Calculated properties

We ran MACE-MPA-0 (machine-learned potential) on GdOH [R-3m] (+3% biaxial strain in the (0001) plane) and found that its volume is 14 Å³/atom.

When Sb2Se2Te [R3m] (+3.6% shear strain between [11-20] and [0001]) is calculated with Hartree-Fock, the theoretical smallest direct gap is 4.616 eV.

When C4H5BrClN3 [P-1] (at 1.5 GPa) is calculated with HSE06+D3(BJ) (remark: doubtful), the hole mass (harmonic mean over directions) is 1.365 m_e.

When barium stannate (BaSnO3) [R-3] (at 10 GPa) is calculated with PBEsol, the volume is 15 Å³/atom. Measurements on BaSnO3 (Pm-3m) at ambient pressure find a volume of 13.87 Å³/atom (diffraction).